Calculated properties

| crystal | space group | case | expt. | functional | remark | result |
|---|---|---|---|---|---|---|
| Ag1 Br6 Cs2 Cu1 | I4/mmm | - | - | PBEsol | - | volume 30.3 Å³ per atom |
| La4 Rh1 Zn3 | Pmm2 | - | - | PET-MAD-S 1.6 (machine-learned potential) | doubtful: it relaxed to a cell whose proportions differ from the given one's by over 8% | formation energy -0.45 eV per atom |
| Ag1 Co8 Ni1 Pt2 | P2/m | uniaxially strained by -1% along [010] | - | BEEF-vdW | - | magnetic moment 1.25 μB per atom |
| Ga1 Se1 | P6_3/mmc | - | - | r²SCAN+D3(BJ) | - | density of states within about 0.2 eV of the Fermi level 0.344 states/eV per atom; mean Fermi velocity 7.320 10⁵ m/s; energy relative to the I4/mmm structure 120.3 meV/atom |
| Fe1 Ir1 Nb2 | P4/mmm | - | - | MN15-L | doubtful | magnetic moment 0.50 μB per atom |
| hexagonal La2O2S | P-3m1 | - | volume = 19.70 Å³/atom (diffraction) | MACE-MPA-0 (machine-learned potential) | - | volume 19.9 Å³ per atom |
| Zr2Pt2Se5Te3 | P3m1 | - | - | OFR2 | doubtful: it includes the strain energy of another functional's geometry | formation energy -0.87 eV per atom |
| Li2Lu2Pd2SiGe | R3m | - | - | PET-OMat-S (machine-learned potential) | - | elastic constant C44 36.52 GPa; Poisson's ratio (Hill average) 0.310; longitudinal speed of sound in a polycrystal 4.225 km/s; transverse speed of sound in a polycrystal 2.218 km/s; elastic Debye temperature 290.8 K |
| Co1 Y3 | Cmcm | - | - | N12 | - | volume 25.3 Å³ per atom |
| Cr7 V1 | I4/mmm | under 4 GPa pressure | - | HISS | - | volume 11.0 Å³ per atom |
| As3 B2 Ga2 Sb1 | P3m1 | (10-10) biaxial strain, ε = +2% | - | PBEsol | - | volume 19.4 Å³ per atom |
| C6H6N2O2Te | P-1 | - | - | HSE06+D3(BJ) | - | electron effective mass 2.10 electron masses |
| As2 B2 In5 P5 | Imm2 | - | - | GFN1-xTB (tight binding) | - | volume 22.3 Å³ per atom |
| Ga1 Ir1 Ru1 Zn1 | F-43m | (110) biaxial strain, ε = -2% | - | PBEsol | - | density of states within about 0.2 eV of the Fermi level 0.900 states/eV per atom; mean Fermi velocity 4.448 10⁵ m/s; energy relative to the unstrained cell 15.28 meV/atom; mean in-plane stress, positive in tension -9.328 GPa |
| Na1 O2 Sc1 | R-3m | - | - | HSE06 | doubtful: the cell is unstable against strain in DFT | elastic constant C11 210.4 GPa; elastic constant C12 57.52 GPa; elastic constant C13 30.75 GPa; elastic constant C33 303.9 GPa; elastic constant C44 -29.41 GPa |
| CHN5O3 | Cc | - | - | rVV10 | doubtful | electron effective mass 9.32 electron masses |
| La2Rh4FeSb3 | P-4m2 | on the lattice of La2Rh4FeAs3 | - | rMGGAC | - | magnetic moment 0.31 μB per atom |
| ZrOTe | P63mc | - | - | r²SCAN+D3(BJ) | - | density of states within about 0.2 eV of the Fermi level 0.208 states/eV per atom |
| Bi2 Ge1 Se4 | R-3m | (0001) biaxial strain, ε = -0.8% | - | PBEsol | - | computed band gap 0.00 eV |
| N1 Ru1 Zr2 | Immm | in the unit cell of TiZr2N | - | LDA | - | density of states within about 0.2 eV of the Fermi level 1.003 states/eV per atom; mean Fermi velocity 2.351 10⁵ m/s |
| C1 Zr6 | P-31m | - | - | HISS | - | bulk modulus 112 GPa |
| In1 K1 Se2 | R-3m | - | - | PBEsol+D3(BJ) | doubtful: it includes the strain energy of another functional's geometry | formation energy -0.87 eV per atom |
| Ag2 Co1 Sc3 | Cmmm | (001) biaxial strain, ε = -1.2% | - | PET-OMat-S (machine-learned potential) | - | energy relative to the unstrained cell 1.594 meV/atom; mean in-plane stress, positive in tension -1.154 GPa |
| Ag1 S2 Te1 | Pmn2_1 | under 4 GPa pressure | - | TASK | - | density of states within about 0.2 eV of the Fermi level 0.200 states/eV per atom |
| ordered In0.5Ga0.5BN2 | P1 | - | - | r²SCAN | - | electron effective mass 0.29 electron masses |
| rutile NbO2 | P4_2/mnm | - | NbO2 (I41/a): volume = 11.72 Å³/atom (diffraction) | PET-OMat-S (machine-learned potential) | - | volume 12.3 Å³ per atom |
| Fe1 Ni2 Ti1 | I4/mmm | in the unit cell of TiFePt2 | - | PBEsol+DMFT | - | largest lasting moment of a d shell in the paramagnet 2.315 μB; largest instantaneous moment of a d shell 2.605 μB |
| BaFeSO6 | P312 | - | - | rSCAN | - | magnetic moment 0.22 μB per atom |
| Ca1 Rh3 Si2 | P6/mmm | - | - | PBEsol | - | density of states within about 0.2 eV of the Fermi level 0.291 states/eV per atom |
| Al3Ga3S6TeSe2 | Cm | +1% biaxial strain in the (001) plane | - | HSE06 | - | longest distance from Te to its first shell of neighbours 2.525 Å; strain normal to the (001) plane -0.645 % |
| Sn2Ge5Se7 | R-3m | -3% biaxial strain in the (0001) plane | - | PBEsol | - | volume 22.1 Å³ per atom |
| Mn2 W5 | C2/m | in the unit cell of V2W5 | - | r²SCAN | - | density of states within about 0.2 eV of the Fermi level 0.714 states/eV per atom; spin polarisation near the Fermi level 38.92 %; largest spin moment on one atom 2.749 μB |